Computed values

2H-cuprous aluminate, (10-10) plane strained biaxially by +1.5% by SevenNet-0 (machine-learned potential) => atomic volume 10.4 A^3/atom; vs expt.: unstrained CuAlO2 (P63/mmc): volume = 9.99 Å³/atom (diffraction)
Li3MgRe2Pd18 [I4mm] by SevenNet-0 (machine-learned potential) => atomic volume 15.1 A^3/atom
CePd2Al3In5 [Cm] by DFT-PBEsol => atomic volume 20.6 A^3/atom
PtZnPb2O6 [R3] by DFT-HSE06 (remark: doubtful: it includes the strain energy of another functional's geometry) => enthalpy of formation -0.86 eV/atom